According to r²SCAN, cubic InBi (indium bismuthide) (Fm-3m, No. 225) has a mean atomic volume of 30.5 Å³/atom. Measurements on InBi (P4/nmm) find a volume of 29.88 Å³/atom (diffraction).
According to RPBE, LaAlO3 (I4/mcm) (+2% uniaxial strain along [001]) has a mean atomic volume of 11.5 Å³/atom. As measured, unstrained LaAlO3 (Pm-3m) has a volume of 11.11 Å³/atom (diffraction).
According to GGA-PBEsol, tetragonal Sr2HfSnO6 (P4/mmm, No. 123) has a mean atomic volume of 13.6 Å³/atom.
At the PET-MAD-S 1.6 (machine-learned potential) level, orthorhombic HfNb3Si4 (Pmmm, No. 47) (16 GPa) shows a mean atomic volume of 14.7 Å³/atom.
According to GGA-PBEsol, rhombohedral TaWMoP3 (R3, No. 146) has a mean atomic volume of 14.6 Å³/atom.
At the r²SCAN level, NaI (Fm-3m) shows a mean atomic volume of 33.6 Å³/atom. In the lab, it shows a volume of 33.90 Å³/atom (diffraction).
At the GGA-PBEsol level, WC2 (P6222) shows a mean atomic volume of 8.7 Å³/atom.
According to PET-OMat-S (machine-learned potential), hexagonal Y2SSe2 (P-6m2, No. 187) ((0001) biaxial strain, ε = +2%) has a mean atomic volume of 31.2 Å³/atom.
At the GFN1-xTB (tight binding) level, tetragonal Ga7AlN8 (P-4m2, No. 115) shows a mean atomic volume of 12.8 Å³/atom.
According to PET-OMat-S (machine-learned potential), orthorhombic CrSb2 (chromium diantimonide) (Fdd2, No. 43) ((010) biaxial strain, ε = -1.5%) has a mean atomic volume of 23.1 Å³/atom. As measured, unstrained CrSb2 (Pnnm) has a volume of 22.59 Å³/atom (diffraction).
According to PET-OMat-S+D3(BJ) (machine-learned potential), hexagonal Mo2SSe3 (P-6m2, No. 187) has a mean atomic volume of 19.2 Å³/atom.
At the PET-OMat-S (machine-learned potential) level, cubic Ta6AgAl (Pm-3, No. 200) ((001) biaxial strain, ε = -0.75%) shows a mean atomic volume of 17.6 Å³/atom.